BaSm2ZnO5 (Pnma): calculated and measured properties

Static dielectric constant. Calculations give 27.4 with PBE, 21.3 with HSEsol, 23.6 with HSE06, 20 with r2SCAN0, 20.2 with r2SCAN+rVV10, 21.1 with r2SCAN+D4, 23.9 with PBEsol, 33 with RPBE, 20.1 with HSE06+D3, 21.5 with r2SCAN, 24 with revPBE+D3, 21.7 with LDA, 31.7 with BLYP and 23.2 with PBE0. Measurements give 18.5 (ceramic, microwave frequency (GHz)) and 19.5 (ceramic, microwave frequency).

Volume. Calculations give 14.31 Å³/atom with PBEsol, 13.88 Å³/atom with LDA, 14.65 Å³/atom with revPBE+D3, 14.43 Å³/atom with r2SCAN0, 14.61 Å³/atom with PBE+D3, 14.59 Å³/atom with r2SCAN, 14.95 Å³/atom with PBE, 14.58 Å³/atom with PBE0, 14.44 Å³/atom with r2SCAN+D3, 14.43 Å³/atom with r2SCAN+rVV10, 14.58 Å³/atom with HSE06, 14.49 Å³/atom with r2SCAN+D4, 15.29 Å³/atom with revPBE and 14.13 Å³/atom with HSE06+D3. Measurements give 14.64 Å³/atom (diffraction) and 14.66 Å³/atom (diffraction).